DFT results

When stannite-type Cu2ZnSnSe4 is calculated with r2SCAN, the cell parameter a is 5.689 angstrom, the unit-cell parameter c is 11.42 angstrom, the calculated density is 5.634 g cm⁻³ and the nearest-neighbor distance averaged over all atoms is 2.438 angstrom. Measurements on it find a = 5.681, c = 11.34 Å (stannite, 300 K) and a density of 5.67 g/cm³ (stannite, 298 K).
We ran MACE-MPA-0 (machine-learned potential) on Ca3ZnO4 (space group #139) and found that its Hill-averaged shear modulus G_H is 67.48 GPa, its VRH Young's modulus is 167.9 GPa, its elastic constant C11 is 184.6 GPa, its elastic constant C12 is 57.00 GPa, its elastic constant C13 is 70.92 GPa and its elastic constant C33 is 225.8 GPa.
When In2Ga3AlAs6 (space group P-4m2) is calculated with HSE06 (remark: doubtful: it includes the strain energy of another functional's geometry), the E_form is -0.44 eV atom⁻¹.
When SrCd2O3 (space group Immm) is calculated with SevenNet-0 (machine-learned potential), the bulk modulus B_0 is 92 GPa.
We ran PBEsol on MoCu6Al (space group #123) and found that its lowest optical phonon frequency at Γ (imaginary shown as negative) is -56.71 cm-1.
We ran HSE06+D3(BJ) on ordered InSe0.75S0.25 (space group #160) (ε_[11-20] = +1%, uniaxial) and found that its atomic volume is 27.5 A^3/atom.
When ordered Cd0.5Hg0.5Se0.5Te0.5 (space group #160) ((0001)-plane biaxial strain: +3%) is calculated with SevenNet-l3i5+D3(BJ) (machine-learned potential), the lowest optical phonon frequency at Γ (imaginary shown as negative) is 18.84 cm-1.
We ran HSE06 on Ga4Si (space group I4/m) and found that its electronic density of states near the Fermi level (within about 0.2 eV) is 0.365 states/eV per atom.
When ScTaO4 (space group P21/c) is calculated with WC (remark: doubtful: it includes the strain energy of another functional's geometry), the E_form is -3.44 eV atom⁻¹.
We ran r2SCAN on Zn6S5Se (space group #160) and found that its atomic volume is 20.1 A^3/atom.
We ran r2SCAN on defect chalcopyrite CdIn2Te4 (space group I-4) (at 1 GPa) (remark: without LO-TO splitting) and found that its top zone-centre optical mode is 179 cm-1. Experimentally, CdIn2Te4 (I-42m) at ambient pressure has a highest zone-centre phonon of 169 cm⁻¹ (infrared reflectivity).
We ran r2SCAN on Sn2Ge2SSe3 (space group R3m) and found that its E_form is -0.28 eV atom⁻¹.